Calculated properties

Within DFT (r2SCAN), Hf5ScN5 (101) in C2/m is found to have a surface energy γ of 1.7 J m⁻². Within DFT (PBEsol), BiIn2La in P4/mmm is found to have an incompressibility of 56 GPa. Co2GeO4 in Fd-3m was studied in r²SCAN+U, where its modulus of rigidity equals 78 GPa and its modulus of elasticity equals 206 GPa. CaSnO3 in R-3 was studied in hybrid DFT (HSE06), where its mean atomic volume equals 13 Å³ per atom. As measured, it has a volume of 13.29 Å³/atom (diffraction). VTiLiO4 in P4_3 was studied in r²SCAN+U, where its magnetic moment per atom equals 0.0 μB per atom. ordered ScSe0.2S0.8 (10-110) in R-3m was studied in DFT (r2SCAN), where its adsorption energy of intact NH3 (r²SCAN) equals -0.95 eV. Zr16AlBi15O56 in R-3m was studied in hybrid DFT (HSE06), where its bandgap calculated with spin–orbit coupling (SOC) equals 3.37 eV. Within r²SCAN+rVV10, Na3GdI3Br3 in R3 is found to have a mean atomic volume of 34 Å³ per atom. manganese fluorosilicate (MnSiF6) in R-3 was studied in DFT (r2SCAN), where its magnetic moment per atom equals 0.0 μB per atom. Lu6Ge4O17 in P2/c was studied in DFT (r2SCAN), where its high-frequency dielectric constant ε∞ (r2SCAN) equals 3.42. Within r²SCAN+rVV10, HgBiCsSe3 in Cmcm is found to have a magnetic moment per atom of 0.0 μB per atom. Nb2Ca4O9 in P2_1/c was studied in hybrid DFT (HSE06), where its mean atomic volume equals 13 Å³ per atom. SnAuMn in F-43m was studied in DFT (r2SCAN), where its calculated density equals 9.64 g cm⁻³, its energy relative to competing phases equals -28 meV/atom, its E_coh per atom equals 3.56 eV/atom and its Fermi-level density of states equals 0.28 per eV per atom. MnCoAs2O6 in C2/c was studied in r²SCAN+U (remark: the magnetic order is undecided), where its largest atom-resolved magnetic moment equals 2.69 μB, its net magnetization equals 0.56 T and its FM stabilisation energy against the most favourable competing order equals 0.0 meV per magnetic atom. Within DFT (r2SCAN), triclinic magnesium pyrovanadate (001) is found to have a surface energy γ of 0.7 J m⁻². Within DFT (r2SCAN), the (20-25) surface of Mg2PtCu3 in R-3m is found to have a surface energy γ of 1.6 J m⁻².